an optimally tuned hybrid (PBE-based, with a spin-orbit correction) gives SrAg<sub>2</sub>SnS<sub>4</sub> (I222, #23) a calculated excess of the least direct gap over the band gap, by the optimally tuned hybrid of 0.76 eV.
Boltzmann equation in PBEsol gives Cu<sub>3</sub>MgV<sub>4</sub>O<sub>14</sub> (P1, #1) (temperature: 300) (remark: without scattering by spins) a mean lattice thermal conductivity at 300 K by the Boltzmann equation in PBEsol of 1.55 W/(m K), a lattice thermal conductivity in its worst direction at 300 K by the Boltzmann equation in PBEsol of 0.85 W/(m K) and a ratio of the best direction's lattice thermal conductivity to the worst's at 300 K by the Boltzmann equation in PBEsol of 2.23.
HSE06+D3 predicts that HfSnTe4 (Cmc21) has a calculated least direct gap of 0.45 eV, a density of 7.70 g/cm³ and an energy above competing phases of 32 meV/atom.
r²SCAN+U predicts that Ti<sub>2</sub>VO<sub>4</sub> (C2/m, #12) (temperature: 300, grain: 50) has a share of the heat-carrying phonons' scattering that is by four-phonon collisions at 300 K by the Boltzmann equation in r2SCAN+U of 3.4 %, a free path beyond which half of the heat is carried at 300 K by the Boltzmann equation in r2SCAN+U of 42.1 nm and a share of the lattice thermal conductivity in r2SCAN+U at 300 K that is left in grains of 50 nm of 52.9 %.
r²SCAN+rVV10 gives the (010) surface of SmSnBi (Cmcm) a surface energy of 1.0 J/m².
Experiment gives TiO2 (C2/m) a highest zone-centre phonon of 857 cm⁻¹ (nanostructure, Raman spectroscopy). r²SCANh gives TiO2(B) (C2/m) (remark: without LO-TO splitting) a top optical phonon of 866 cm⁻¹.
r²SCAN+rVV10 gives KHgI<sub>3</sub> (Pna2<sub>1</sub>, #33) (remark: without LO-TO splitting) a top optical phonon of 150 cm⁻¹.
r²SCAN gives MgBeTe2 (I-42d) a lattice thermal conductivity along a at 300 K by the Boltzmann equation in r2SCAN of 16.74 W/(m K), a lattice thermal conductivity along b at 300 K by the Boltzmann equation in r2SCAN of 16.74 W/(m K), a lattice thermal conductivity along c at 300 K by the Boltzmann equation in r2SCAN of 14.62 W/(m K), a free path beyond which half of the heat is carried at 300 K by the Boltzmann equation in r2SCAN of 97.3 nm, a mean lattice thermal conductivity with one isotope of each element at 300 K by the Boltzmann equation in r2SCAN of 18.49 W/(m K) and a share of the heat-carrying phonons' scattering that is by four-phonon collisions at 300 K by the Boltzmann equation in r2SCAN of 13.5 %.